First-principles data

BN [Fmm2, #42], 1 GPa; GW (G0W0@HSE06); calculated minimum direct energy gap: 6.880 eV [experiment: BN (hexagonal (layered), P63/mmc): smallest direct gap = 6.42 eV (film, 300 K, photocurrent excitation spectroscopy)]
Ag₂BeSeSnTe₃ [P1, #1]; r²SCAN; E_form: -0.29 eV atom⁻¹
CsF₆RbS [P3m1, #156]; GGA-PBEsol; average volume per atom: 17.2 A^3/atom
3C-CSi, (110)-plane biaxial strain: +1.5%, cell clamped out of plane; HSEsol; calculated VBM–CBM gap: 2.08 eV [experiment: unstrained CSi (β (cubic, diamond-type), F-43m): band gap = 2.2 eV]
Pt4Pd6LiNi [I4/mmm]; r²SCAN (remark: without LO-TO splitting); highest Γ-point phonon frequency: 432 1/cm
Ti3Ru2CoAl3 [P-62m]; HSE06; E_form: -0.60 eV atom⁻¹
CaZrPt2Sn [I-4m2]; GGA-PBEsol; c33: 195.7 GPa; c44: 24.01 GPa; Poisson's ratio (Voigt–Reuss–Hill average): 0.386; polycrystalline longitudinal sound velocity: 3.975 km s⁻¹; transverse elastic wave velocity in the polycrystal: 1.711 km s⁻¹; elastic Debye temperature θ_D: 206.5 K
CdSeSnTe [R3̄m, #166], at the lattice parameters of PbSnSeTe; rVV10+U; mean density of states in a window of roughly ±0.2 eV centred on E_F: 0.129 states/eV per atom
As₅BGa₄ [R3m, #160], -1% [112̄0] uniaxial strain; MACE-MPA-0 (machine-learned potential) (remark: without LO-TO splitting); highest Γ-point phonon frequency: 425 1/cm
IrRbTe₂ [P3̄m1, #164]; HLE17 (remark: doubtful); hole conductivity effective mass (directional harmonic mean): 1.823 m_0
F₆SnZn [Fm3̄m, #225]; PBEsol+D3(BJ)-ATM; average volume per atom: 15.7 A^3/atom [experiment: F6SnZn (R-3): volume = 13.55 Å³/atom (diffraction)]
As₂Cd₃O₈ [P1̄, #2]; MACE-MPA-0 (machine-learned potential); average volume per atom: 15.4 A^3/atom [experiment: As2Cd3O8 (P21/c): volume = 13.91 Å³/atom (diffraction)]
O₂Si [Ibam, #72]; r2SCAN+D3(BJ) (remark: without LO-TO splitting); highest Γ-point phonon frequency: 1239 1/cm [experiment: O2Si (P42/mnm): highest zone-centre phonon = 966.2 cm⁻¹ (Raman)]
As₄BaMg₂Sr₃ [Cm, #8], +0.75% [001] uniaxial strain; PET-OMat-S (machine-learned potential); average volume per atom: 30.5 A^3/atom
GeK₂MgS₄ [I4̄2m, #121]; r²SCAN; calculated minimum direct energy gap: 3.358 eV
C [Fd3̄m, #227], ε_biax = -1.5% in the (110) plane; HSE06; calculated minimum direct energy gap: 6.784 eV [experiment: unstrained C (Fd-3m): smallest direct gap = 7.3 eV (ultraviolet reflectance with Kramers-Kronig analysis)]
Au₂Br₄Cs₃Rb₃ [C2/m, #12]; WC (remark: doubtful: it includes the strain energy of another functional's geometry); E_form: -1.27 eV atom⁻¹
GeIn₄S₂Sn [I4̄, #82]; r²SCAN; E_form: -0.33 eV atom⁻¹
Ba2MgB2O6 [C2/m], on the lattice of Sr2MgB2O6; HSE06+BSE; E_b^exc of the direct-exciton ground state: 1.006 eV; refractive index at 589 nm including excitonic effects: 1.944
Br₆Na₂PTl [R3̄, #148]; GGA-PBEsol; incompressibility: 14 GPa
Rb3Li2I5 [Immm]; r²SCAN; hole conductivity effective mass (directional harmonic mean): 0.972 m_0
GaAlB2N4 [Amm2], -2.25% biaxial strain in the (001) plane, other dimensions held; optB86b-vdW; strain energy per atom: 16.60 meV per atom; mean biaxial stress (tension positive): -14.41 GPa
AgGeP [R3m, #160], at the lattice parameters of AuGeP; LDA; calculated minimum direct energy gap: 1.154 eV
C₂Mo₃ [R3̄c, #167]; GGA-PBEsol (remark: doubtful); phonon-limited basal-plane resistivity at room temperature: 66.27 micro-ohm cm; c-axis resistivity due to electron-phonon scattering at room temperature: 68.05 micro-ohm cm; dimensionless electron–phonon coupling λ_el-ph: 1.391; conduction-electron mean free path at room temperature: 1.427 nm [experiment: C2Mo3 (phase not stated): resistivity = 49 μΩ cm (298 K)]